When Cs₂WCl₄I₂ in I4/mmm is calculated with r²SCAN, the mass density is 4.455 g cm⁻³, the mean nearest-neighbor separation is 2.776 Å, the a-axis length is 7.834 Å, the unit-cell parameter c is 10.27 Å and the W-site bond length averaged over the 4 nearest neighbours is 2.374 Å.
We ran HSE on Zn₂CdTe₃ in Cmc2₁ and found that its calculated E_gap is 1.93 eV.
When InGaO₃ in Cmc2₁ ((010) in-plane biaxial strain of +1%) is calculated with rev-vdW-DF2, the calculated lowest direct band-gap energy E_dir is 1.379 eV. In experiments on unstrained InGaO3 (β-Ga2O3 type, C2/m), the band gap is 3.3 eV (approximate).
When Au₂NiSn in R3m is calculated with GGA-PBEsol, the cell volume per atom is 17.9 Å³ per atom.
We ran LDA on alpha-GeSe (at a pressure of 2 GPa) and found that its H − H_B1 is 27.19 meV per atom.
When AgSbTe2 in R-3m is calculated with r²SCAN, the cell volume per atom is 28.3 Å³ per atom. As measured, AgSbTe2 (P4/mmm) has a volume of 27.91 Å³/atom (293 K, diffraction).
When BSe in R3̄m (at a pressure of 4 GPa) is calculated with PBEsol+D3, the harmonic average of the effective mass of holes over crystal directions is 0.452 mₑ.
We ran r²SCAN on V₄MnRu in P4/mmm and found that its density of states within about 0.2 eV of the Fermi energy is 0.570 states/eV per atom.